According to HSE06, InKO2 (space group P63/mmc, #194) (using the KRhO2 cell parameters) has a calculated minimum direct band gap of 4.701 eV. At the PBEsol level, RbInMo2O8 (space group P-3m1) shows a lowest zone-centre optic mode frequency (negative when imaginary) of 18.50 cm^-1. At the r²SCAN+SOC level, Pt2YBa (space group P4/mmm, #123) shows a calculated E_gap of 0.00 eV. According to PET-MAD-S 1.6 (machine-learned potential), Cd2Pb2SeSTe2 (space group Pm, #6) (remark: without LO-TO splitting) has a highest optical phonon frequency at Γ of 193 cm^-1. According to EAM (force field), Cu5Mg (space group Cmmm, #65) (using the MgNi5 cell parameters) has a lowest zone-centre optic mode frequency (negative when imaginary) of 87.69 cm^-1. At the PET-OMat-S (machine-learned potential) level, PdPt5Si3 (space group Amm2, #38) shows a B0 of 193 GPa. At the r2SCAN level, Al2BeTe3Se (space group P1, #1) (+1.5% [100] uniaxial strain) shows a total (electronic + ionic) dielectric constant of 9.0. At the HSE06 level, ZnCd3Te3S (space group Pmm2, #25) (-2% [001] uniaxial strain) (remark: without LO-TO splitting) shows a highest optical phonon frequency at Γ of 260 cm^-1. At the MACE-MPA-0 (machine-learned potential) level, FePdAl2 (space group P4/mmm) shows a volume per atom of 12.9 Å³/atom. According to HSE06, YNiSi (space group P63/mmc) has an E_form of -0.83 eV/atom. At the optB86b-vdW level, Pt2SSe2Te (space group P3m1) shows an E_form of -0.35 eV/atom. At the PBEsol level, anticotunnite lithium oxide (-0.8% [100] uniaxial strain) shows a volume per atom of 7.6 Å³/atom. Experimentally, unstrained Li2O (Fm-3m) has a volume of 8.22 Å³/atom (diffraction). At the PBEsol level, chromium diphosphide (space group P-6m2, #187) shows a Voigt–Reuss–Hill shear modulus of 80.73 GPa, an aggregate Young's modulus Y (VRH) of 205.1 GPa, a single-crystal elastic constant C11 of 189.5 GPa, a single-crystal elastic constant C12 of 90.31 GPa, a single-crystal elastic constant C13 of 99.41 GPa and a single-crystal elastic constant C33 of 496.0 GPa. At the SevenNet-l3i5 (machine-learned potential) level, Al3Cu3Ir2 (space group P-62m, #189) shows a single-crystal elastic constant C44 of 44.60 GPa, a Poisson's ratio (Voigt–Reuss–Hill average) of 0.368, a vL (polycrystal) of 4.333 km/s, a transverse elastic wave velocity in the polycrystal of 1.978 km/s and a Debye temperature from elastic constants of 272.9 K. At the rVV10 level, AgNCO (space group P21/m, #11) (+2% isotropic strain within the (001) plane) shows a volume per atom of 15.4 Å³/atom. Experiment gives unstrained AgNCO (P21/m) a volume of 14.89 Å³/atom (diffraction). At the PET-OMAD-S (machine-learned potential) level, Y3CuSi2Al3 (space group P-62m, #189) shows a Voigt–Reuss–Hill shear modulus of 54.86 GPa, an aggregate Young's modulus Y (VRH) of 136.0 GPa, a single-crystal elastic constant C11 of 140.6 GPa, a single-crystal elastic constant C12 of 59.78 GPa, a single-crystal elastic constant C13 of 56.41 GPa and a single-crystal elastic constant C33 of 158.6 GPa.